BeSnCTe (space group I212121) by DFT (r2SCAN) → V/N 19 Å3/atom
Pb2SiGe3 (space group Cm), +3.6% uniaxial strain along [001] by DFT (LDA) → V/N 26 Å3/atom
copper indium gallium oxide Cu2InGaO4 (space group C2/m) by DFT (LDA) → V/N 12 Å3/atom
silver diphosphide (space group P2_1/c) by DFT (PBEsol) → V/N 18 Å3/atom [expt.: volume = 18.76 Å³/atom (diffraction)]